crystal & symmetry & system & theory & remark & result & observed \\
\hline
Mg2InVO6 & Cc, no. 9 & under biaxial strain of +2% in the (001) plane & DFT-r2SCAN & - & longest distance from O to its first shell of neighbours 2.134 Å; strain normal to the (001) plane -2.072 % & - \\
In2Sb2Se3Te3 & Imm2 & - & DFT-PBEsol & - & volume 27.4 Å³ per atom & - \\
Ba3NiIrO6 & R-3c, no. 167 & - & PBE+U & - & volume 15.6 Å³ per atom & - \\
TlScS2 & P63/mmc, no. 194 & under biaxial strain of +2% in the (0001) plane & PET-OMAD-S (machine-learned potential) & - & energy relative to the unstrained cell 5.656 meV/atom; mean in-plane stress, positive in tension 1.972 GPa & - \\
As2Se3 & - & freestanding sheet & PBE+D3(BJ) & - & calculated band gap 0.76 eV & - \\
ordered W0.5Mo0.5O3 & P4cc, no. 103 & under biaxial strain of -1.6% in the (001) plane & MACE-MPA-0 (machine-learned potential) & without LO-TO splitting & top optical phonon 1002 cm⁻¹ & - \\
ScB7P8 & Pmm2, no. 25 & - & r2SCAN+D3(BJ) & - & density of states within about 0.4 eV of the Fermi level 0.165 states/eV per atom & - \\
Al2O3 & R3m, no. 160 & under biaxial strain of +1.5% in the (0001) plane & revTPSS & - & volume 9.4 Å³ per atom & unstrained Al2O3 (R-3c): volume = 8.47 Å³/atom (diffraction) \\
Co2ZrV2 & I4/mmm & - & PET-OMat-S (machine-learned potential) & - & bulk modulus 155 GPa & - \\
Pb2BiVO6 & Pmm2, no. 25 & - & DFT-PBEsol & doubtful & hole mass (harmonic mean over directions) 1.429 m_e & - \\
cubic KZnF3 & - & - & GW (G0W0@PBE) & - & calculated band gap 7.27 eV & - \\
2H-Si0.5Ge0.5 & - & under biaxial strain of +2.4% in the (0001) plane & DFT-r2SCAN & without LO-TO splitting & top optical phonon 406 cm⁻¹ & Si0.5Ge0.5 (diamond-type random alloy, Fd-3m): highest zone-centre phonon = 490 cm⁻¹ (film, 300 K, Raman scattering) \\